{"formula": "orthorhombic Co2C", "sg": "Pnnm", "case": "-1.2% strain applied along the [100] axis", "xc": "DFT-PBEsol", "remark": "without LO-TO splitting", "maximum zone-center phonon frequency (no LO-TO splitting) [cm^-1]": 709}
{"formula": "IrCo4", "sg": "I4/m", "xc": "DFT-r2SCAN", "remark": "without LO-TO splitting", "maximum zone-center phonon frequency (no LO-TO splitting) [cm^-1]": 251}
{"formula": "cubic TiMnRhPb", "sg": "F-43m", "xc": "HSEsol", "remark": "without LO-TO splitting", "maximum zone-center phonon frequency (no LO-TO splitting) [cm^-1]": 248}
{"formula": "CsK3H4", "sg": "I4/mmm", "case": "+0.8% biaxial strain in the (001) plane", "xc": "DFT-r2SCAN", "remark": "without LO-TO splitting", "maximum zone-center phonon frequency (no LO-TO splitting) [cm^-1]": 702}
{"formula": "rhombohedral PbGe4SiN8", "sg": "R3m", "xc": "DFT-PBEsol", "remark": "without LO-TO splitting", "maximum zone-center phonon frequency (no LO-TO splitting) [cm^-1]": 797}
{"formula": "rhombohedral ordered Cd0.4Hg0.6Te", "sg": "R3m", "xc": "PET-MAD-S 1.6+D3(BJ) (machine-learned potential)", "remark": "without LO-TO splitting", "maximum zone-center phonon frequency (no LO-TO splitting) [cm^-1]": 156}
{"formula": "TaPt2", "sg": "Immm", "xc": "PET-OMat-S (machine-learned potential)", "remark": "without LO-TO splitting", "maximum zone-center phonon frequency (no LO-TO splitting) [cm^-1]": 166}
{"formula": "orthorhombic Pt", "sg": "Cmcm", "xc": "DFT-PBEsol", "remark": "without LO-TO splitting", "maximum zone-center phonon frequency (no LO-TO splitting) [cm^-1]": 181}
{"formula": "orthorhombic CsSrBr3", "sg": "Pnma", "xc": "DFT-PBEsol", "remark": "without LO-TO splitting", "maximum zone-center phonon frequency (no LO-TO splitting) [cm^-1]": 178}
{"formula": "tetragonal ScGeS", "sg": "P4/nmm", "xc": "DFT-PBEsol", "remark": "without LO-TO splitting", "maximum zone-center phonon frequency (no LO-TO splitting) [cm^-1]": 302}
{"formula": "monoclinic LiO8", "sg": "Cm", "xc": "DFT-PBEsol", "remark": "doubtful: the cells may differ in a second way, such as a distortion that only some of them made, so their differences needn't come from the stated change; without LO-TO splitting", "maximum zone-center phonon frequency (no LO-TO splitting) [cm^-1]": 1511}
{"formula": "rhombohedral NaAg2AlCl6", "sg": "R3", "xc": "DFT-r2SCAN", "remark": "without LO-TO splitting", "maximum zone-center phonon frequency (no LO-TO splitting) [cm^-1]": 329}
{"formula": "half-Heusler TiCoSb", "sg": "F-43m", "case": "+1.5% isotropic strain within the (001) plane", "xc": "DFT-PBEsol", "remark": "without LO-TO splitting", "maximum zone-center phonon frequency (no LO-TO splitting) [cm^-1]": 261, "lab value": "unstrained TiCoSb (half-Heusler, F-43m): highest zone-centre phonon 264 cm⁻¹ (300 K, Raman spectroscopy)"}
{"formula": "rhombohedral Hg5SSeTe3", "sg": "R3m", "case": "+1% strain applied along the [0001] axis", "xc": "Stillinger-Weber (force field)", "remark": "without LO-TO splitting", "maximum zone-center phonon frequency (no LO-TO splitting) [cm^-1]": 319}
{"formula": "AlSCl", "sg": "P3m1", "case": "+1.5% uniaxial strain along [1-100]", "xc": "DFT (LDA)", "remark": "without LO-TO splitting", "maximum zone-center phonon frequency (no LO-TO splitting) [cm^-1]": 575}
{"formula": "rhombohedral AuAlSe2", "sg": "R-3m", "case": "same cell size and shape as AuAlS2", "xc": "DFT-PBEsol", "remark": "without LO-TO splitting", "maximum zone-center phonon frequency (no LO-TO splitting) [cm^-1]": 451}
{"formula": "cubic RbPN2", "sg": "Fd-3m", "xc": "GAM", "remark": "without LO-TO splitting", "maximum zone-center phonon frequency (no LO-TO splitting) [cm^-1]": 1249}
{"formula": "tetragonal Zr4PdPt", "sg": "P4/mmm", "xc": "PET-OMat-S (machine-learned potential)", "remark": "without LO-TO splitting", "maximum zone-center phonon frequency (no LO-TO splitting) [cm^-1]": 222}
{"formula": "trigonal SnSb4Te7", "sg": "P-3m1", "xc": "r2SCAN+rVV10", "remark": "without LO-TO splitting", "maximum zone-center phonon frequency (no LO-TO splitting) [cm^-1]": 170}
{"formula": "Na2Bi2O2SSe", "sg": "P4mm", "case": "-0.75% uniaxial strain along [001]", "xc": "DFT-r2SCAN", "remark": "without LO-TO splitting", "maximum zone-center phonon frequency (no LO-TO splitting) [cm^-1]": 449}
{"formula": "rhombohedral Sn8S3Se4Te", "sg": "R3m", "xc": "DFT-PBEsol", "remark": "without LO-TO splitting", "maximum zone-center phonon frequency (no LO-TO splitting) [cm^-1]": 212}
{"formula": "ScAlGe", "sg": "P-62m", "xc": "DFT-PBEsol", "remark": "without LO-TO splitting", "maximum zone-center phonon frequency (no LO-TO splitting) [cm^-1]": 302}
{"formula": "RbLiTeBr6", "sg": "P312", "xc": "DFT-r2SCAN", "remark": "without LO-TO splitting", "maximum zone-center phonon frequency (no LO-TO splitting) [cm^-1]": 250}
{"formula": "orthorhombic BiInSb2Se6", "sg": "Imm2", "xc": "PET-OMAD-S (machine-learned potential)", "remark": "without LO-TO splitting", "maximum zone-center phonon frequency (no LO-TO splitting) [cm^-1]": 172}